Simulation summary

## UReB3 (P63/mmc), +3.6% biaxial strain in the (0001) plane, other dimensions held
r2SCAN+SOC results
density of states N(E) averaged over approximately EF ± 0.2 eV: 0.969 states/eV per atom
energy relative to the unstrained structure: 59.23 meV atom⁻¹
⟨σ∥⟩ (tension positive): 21.07 GPa

## Ag1 Al5 Cu1 Pt1 (P4mm), -1.5% uniaxial strain along [001]
r²SCAN results
density of states N(E) averaged over approximately EF ± 0.2 eV: 0.281 states/eV per atom
energy relative to the unstrained structure: 1.421 meV atom⁻¹
uniaxial tensile stress (negative in compression): -1.922 GPa

## Mo1 Pt2 (Immm)
HSE06 results
density of states N(E) averaged over approximately EF ± 0.2 eV: 0.485 states/eV per atom
average Fermi velocity: 6.499 10⁵ m/s

## C1 Mg2 N1 Ti4 (P-3m1), -1% uniaxial strain along [0001]
PBEsol results
density of states N(E) averaged over approximately EF ± 0.2 eV: 0.707 states/eV per atom
energy relative to the unstrained structure: 0.921 meV atom⁻¹
uniaxial tensile stress (negative in compression): -1.980 GPa

## TaNb4 (C2/m), on the lattice of ZrNb4
HSE06 results
density of states N(E) averaged over approximately EF ± 0.2 eV: 1.211 states/eV per atom

## Au1 Cu2 Sn1 (P4/mmm)
WC results
density of states N(E) averaged over approximately EF ± 0.2 eV: 0.304 states/eV per atom
average Fermi velocity: 10.43 10⁵ m/s

## Pd3Ag2Sn (Cmmm)
revTPSS results
density of states N(E) averaged over approximately EF ± 0.2 eV: 0.281 states/eV per atom

## BaPdZn3 (Pm-3m)
WC results
density of states N(E) averaged over approximately EF ± 0.2 eV: 0.560 states/eV per atom

## α-elemental iron, -2.4% uniaxial strain along [111], other dimensions held
LDA results
density of states N(E) averaged over approximately EF ± 0.2 eV: 0.985 states/eV per atom
average Fermi velocity: 4.311 10⁵ m/s
spin polarization near the Fermi level: 33.15 %
largest local spin magnetic moment μ_spin: 1.981 μ_B
magnetocrystalline anisotropy energy (positive for an easy axis): -0.013 meV atom⁻¹
K_MCA (> 0 for an easy axis): -0.199 MJ/m³
expt.: unstrained Fe (Im-3m): ordered moment 2.2 μB (for Fe, neutron scattering); unstrained Fe (α, Im-3m): magnetic anisotropy constant 0.048 MJ/m³

## Ga4 La2 Lu1 Sc1 (P4/mmm)
PBEsol results
density of states N(E) averaged over approximately EF ± 0.2 eV: 0.576 states/eV per atom

## Al2 Cu4 Y1 (I4/mmm), -1.2% biaxial strain in the (001) plane
PBEsol results
density of states N(E) averaged over approximately EF ± 0.2 eV: 0.375 states/eV per atom
energy relative to the unstrained structure: 3.983 meV atom⁻¹
⟨σ∥⟩ (tension positive): -3.646 GPa

## Al1 Pd8 (I4/mmm)
r²SCAN results
remark: doubtful
density of states N(E) averaged over approximately EF ± 0.2 eV: 0.998 states/eV per atom